Calculated properties

PBE0@PBE run on monoclinic In3GaSe3S (space group Pm) finished: computed band-gap energy = 1.80 eV
PBEsol run on cubic SnC (space group Fm-3m) finished: computed band-gap energy = 0.00 eV
PBEsol run on Zn3Si2GeP6 (space group P31m) finished: computed band-gap energy = 0.00 eV
PBE+D3(BJ)+SOC run on Al finished: computed band-gap energy = 0.00 eV; vs observed: band gap 0 eV (a metal, no gap)
HSE06 run on La8O4Se3S5 (space group P1) finished: computed band-gap energy = 3.09 eV
PBEsol run on tetragonal Cd(1 0 1) surface (space group I4/mmm), 13.9 Å thick film finished: computed band-gap energy = 0.00 eV; vs observed: bulk Cd (P63/mmc): band gap 0 eV (a metal, no gap)
PBEsol run on monoclinic SnSi2O6 (space group C2) finished: computed band-gap energy = 3.29 eV
HSE06@PBE run on monoclinic ordered W0.5Mo0.5Te2 (space group C2/m), two-dimensional (2D) nanosheet, 2L finished: computed band-gap energy = 1.43 eV
LDA run on chalcopyrite CuGaSe2 (space group I-42d), (110) surface, 4.0 Å film finished: computed band-gap energy = 1.83 eV; vs observed: bulk CuGaSe2 (I-42d): band gap 1.6 eV
HSE06 run on β-Si3N4 (space group P63/m) finished: computed band-gap energy = 5.67 eV; vs observed: Si3N4 (amorphous): band gap 5.0 eV (approximate value)
PBEsol run on TaMoO4 (space group P21/c), (001) surface, 9.9 Å film (remark: doubtful: the cells may differ in a second way, such as a distortion that only some of them made, so their differences needn't come from the stated change) finished: computed band-gap energy = 0.00 eV
PBE run on hcp Pb(0001) surface, 11.9 Å thick film finished: computed band-gap energy = 0.00 eV; vs observed: bulk Pb (Fm-3m): band gap 0 eV (a metal, no gap)
PBE run on diamond-cubic Ge (space group Fd-3m), (001) surface, 4.3 Å film, hydrogen-capped finished: computed band-gap energy = 2.04 eV
HSE06@PBE run on rhombohedral PbHgS2(11-20) surface (space group R3m), 6.1 Å thick film finished: computed band-gap energy = 2.12 eV
PBEsol run on WTiN2 (space group P-3m1) finished: computed band-gap energy = 0.00 eV
HSE06 run on monoclinic PbMnCl2I2 (space group P2/m), two-dimensional (2D) nanosheet, 1-layer-thick film (remark: doubtful: the step to a band edge, which was taken from another method's bands, may not hold here) finished: computed band-gap energy = 3.66 eV
HSE06@PBE run on orthorhombic Ag2GeS3 (space group Cmc21) finished: computed band-gap energy = 1.58 eV; vs observed: band gap 2.04 eV (powder, UV-vis diffuse reflectance)
r2SCAN+rVV10 run on tetragonal Ti2Mo2CN(1 0 0) surface (space group I-4m2), 8.4 Å thick film finished: computed band-gap energy = 0.00 eV
HSE06@PBE run on GeSi2N4 (space group P21/m), (010) surface, 4.4 Å film finished: computed band-gap energy = 1.91 eV
HSEsol run on rhombohedral BiSbSeTe2 (space group R3m), two-dimensional (2D) nanosheet, 3L finished: computed band-gap energy = 0.51 eV
LDA run on tetragonal AgF (space group I4/mmm) finished: computed band-gap energy = 0.00 eV; vs observed: AgF (Fm-3m): band gap 2.8 eV (4.8 K)
HSE06@PBE run on matlockite-type SrFCl (space group P4/nmm) finished: computed band-gap energy = 7.34 eV
HSE06@PBE run on orthorhombic MgCdZnO3 (space group Cmc21) finished: computed band-gap energy = 2.31 eV
PBE+D3(BJ) run on monoclinic WReS4 (space group Cm), two-dimensional (2D) nanosheet, 2L finished: computed band-gap energy = 0.00 eV
WC run on TiVGeSi3 (space group C2), (100) surface, 8.3 Å film finished: computed band-gap energy = 0.00 eV
PBE run on HfSn3O8 (space group P-42m) finished: computed band-gap energy = 1.57 eV
r2SCAN+D3(BJ) run on orthorhombic Ge3Si2C(1 0 0) surface (space group Imm2), 7.2 Å thick film finished: computed band-gap energy = 0.00 eV
HSE06+D3(BJ) run on rock-salt SrTe(1 1 0) surface (space group Fm-3m), 7.1 Å thick film finished: computed band-gap energy = 1.65 eV; vs observed: bulk SrTe (Fm-3m): smallest direct gap 3.6 eV (optical spectroscopy)
PBE+D3(BJ) run on rhombohedral NiClI (space group R3m), two-dimensional (2D) nanosheet, 3L finished: computed band-gap energy = 0.00 eV
PBE run on cubic ordered PbSe0.75S0.25 (space group Pm-3m) finished: computed band-gap energy = 0.32 eV
PBEsol run on triclinic CuV2O6(1 0 0) surface (space group P-1), 3.5 Å thick film finished: computed band-gap energy = 0.46 eV
r2SCAN+D3(BJ) run on trigonal ZnSiN2(11-20) surface (space group P3m1), 10.7 Å thick film finished: computed band-gap energy = 1.33 eV